Calculated properties

(NH4)3NaSn4F12 [P1]
functional: DFT-HSE06
computed min. direct gap: 4.77 eV
computed band gap including spin-orbit coupling: 4.74 eV

orthorhombic Sc2CuKSe4 [Cmcm, orthorhombic]
functional: DFT-HSE06
computed min. direct gap: 1.72 eV
computed band gap including spin-orbit coupling: 1.39 eV

rhombohedral Cd4HgTe5 [R3m, rhombohedral]
functional: r²SCAN+rVV10
computed min. direct gap: 0.62 eV
experimental value: Cd4HgTe5 (alloy, F-43m): band gap = 1.05 eV (300 K, optical transmission)

trigonal Mg2PI [P-3m1, trigonal]
functional: DFT-HSE06
computed min. direct gap: 3.57 eV
mass density: 3.24 g/cm³

rhombohedral In2MgN2 [R-3m, rhombohedral]
functional: DFT-HSE06
computed min. direct gap: 1.13 eV
computed band gap including spin-orbit coupling: 1.06 eV

BaSrCdMoO6 [R-3]
functional: DFT-HSE06
computed min. direct gap: 3.77 eV

2H-molybdenum disulphide [P63/mmc, hexagonal]
functional: DFT-HSE06
computed min. direct gap: 2.15 eV

orthorhombic SnZnCu2Se2S2 [Fmm2, orthorhombic]
functional: DFT-HSE06
computed min. direct gap: 0.84 eV
computed band gap including spin-orbit coupling: 0.81 eV

orthorhombic molybdenum(VI) oxide [P212121, orthorhombic]
functional: DFT-HSE06
computed min. direct gap: 3.16 eV
experimental value: MoO3 (orthorhombic alpha-MoO3, Pnma): smallest direct gap = 3.2 eV (nanostructure, diffuse reflectance spectroscopy)

MgZnSi2P4 [I-4]
functional: DFT-HSE06
computed min. direct gap: 1.99 eV

tetragonal AlAgLi2As2 [I-42d, tetragonal]
functional: DFT-HSE06
computed min. direct gap: 1.67 eV
computed band gap including spin-orbit coupling: 1.61 eV

MnTa2O6 [P42/mnm]
functional: DFT-HSE06
computed min. direct gap: 3.27 eV
mass density: 8.02 g/cm³
E_hull (compound itself excluded from the hull): 7 meV per atom
experimental value: MnTa2O6 (tantalite, Pbcn): density = 8.1 g/cm³